With r2SCAN+D3(BJ), we obtain for La3Ru2Zn9 in C2/m a density of electronic states g(E) within roughly 0.4 eV on either side of the Fermi level of 0.591 states/eV per atom. With SevenNet-0+D3(BJ) (machine-learned potential), we obtain for SrReF6 in Fm-3m a volume of 20.9 Å^3/atom. Calculations on a neutral Rh vacancy (site 3 of 3) in Ta2Rh5Ni in Pbam (32-atom cell, from the pure elements) with AM05 (remark: doubtful: it includes the strain energy of another functional's geometry) yield an E_form of 3.15 eV. Calculations on a (100)-oriented CaAl2Te4 surface in I422 (t_film = 16.0 Å) with DFT-LDA (remark: doubtful: it includes the strain energy of another functional's geometry) yield a surface energy σ of 0.28 J m⁻². Calculations on a (10-11)-oriented Rh4Ni surface in R-3m (t_film = 9.2 Å) with WC yield a net magnetization of 0.18 μB/atom. Calculations on a (010)-oriented Ca2N2S surface in C2/c (t_film = 5.8 Å) with r2SCAN meta-GGA yield a mean nearest-neighbor separation of 1.993 Å, a geometric slab thickness excluding atomic radii of 4.857 Å and a separation of the closest pair of atoms of 1.180 Å. With PET-MAD-S 1.6 (machine-learned potential), we obtain for ZrIr2In in I4/mmm a lowest zone-center optical phonon frequency (negative if imaginary) of 114.3 cm^-1. Calculations on the Li_Cu defect (site 5 of 5) in NiCu8Al3 in C2 (1 out of 32) with DFT (PBEsol) yield a density of electronic states g(E) within roughly 0.4 eV on either side of the Fermi level of 0.352 states/eV per atom. Calculations on 2H-TaS2 in P6_3/mmc with rVV10 yield a density of electronic states g(E) within roughly 0.4 eV on either side of the Fermi level of 0.658 states/eV per atom. With HSE06 hybrid DFT, we obtain for NiPt3Si4Ge4 in P4/mmm a density of electronic states g(E) within roughly 0.4 eV on either side of the Fermi level of 0.278 states/eV per atom. Calculations on the (100) surface of TiPt5 in Cmmm (7.7 Å film) with TM yield a workfunction of 5.13 eV. With rVV10, we obtain for a sheet of TaMoTe4 in Pmn2_1 (1L) a density of electronic states g(E) within roughly 0.2 eV on either side of the Fermi level of 0.350 states/eV per atom. With HISS, we obtain for the neutral V_Tl defect in Pr3Tl in Pm-3m (32-atom host supercell) a density of electronic states g(E) within roughly 0.4 eV on either side of the Fermi level of 0.690 states/eV per atom, an electron spin polarization in an energy window around EF of 17.46 % and a highest spin moment of any atom of 2.439 μB. With DFT-LDA, we obtain for RbAu3Sn in R3m a computed band gap of 0.00 eV. Calculations on a (11-20)-oriented MgHg3SeTe3 surface in R3m (t_film = 11.3 Å) with HISS yield a valence band maximum below the vacuum level of 5.85 eV. With r2SCAN meta-GGA, we obtain for Al3BN2P2 in P3m1 a heat of formation of -0.78 eV per atom. Calculations on a (11-20)-oriented In2Ga2P3As surface in P3m1 (t_film = 10.1 Å) with HISS yield a computed band gap of 2.17 eV. With revTPSS, we obtain for the Na_Pb defect (site 1 of 3) in Pb6Se5Te in P-3m1 (1 out of 18) (remark: doubtful: it includes the strain energy of another functional's geometry) a ΔE_sub of -0.60 eV. With B3LYP, we obtain for chalcopyrite MgSiP2 in I-42d a volume of 21.3 Å^3/atom. Experiment gives it a volume of 20.65 Å³/atom (diffraction). With TASK, we obtain for the (110) surface of Hf2CrIn in P4/mmm (11.5 Å film) a density of electronic states g(E) within roughly 0.2 eV on either side of the Fermi level of 0.642 states/eV per atom, an electron spin polarization in an energy window around EF of -41.10 % and a highest spin moment of any atom of 3.457 μB. With r2SCAN meta-GGA, we obtain for the (010) surface of Pb4SnSe2Te3 in C2/m (8.9 Å film) a computed band gap of 1.13 eV. With HSE06 hybrid DFT, we obtain for a (100)-oriented Mn3Ga2Al surface in Cmmm (t_film = 7.6 Å) a computed band gap of 0.00 eV. Calculations on Co3Ni2Ag in P-6m2 with BEEF-vdW yield a density of electronic states g(E) within roughly 0.2 eV on either side of the Fermi level of 1.056 states/eV per atom, an electron spin polarization in an energy window around EF of -71.68 % and a highest spin moment of any atom of 1.714 μB. Calculations on a (10-11)-oriented Mo6Ni7 surface in R-3m (t_film = 4.0 Å) with r2SCAN+rVV10 yield a surface energy σ of 3.18 J m⁻².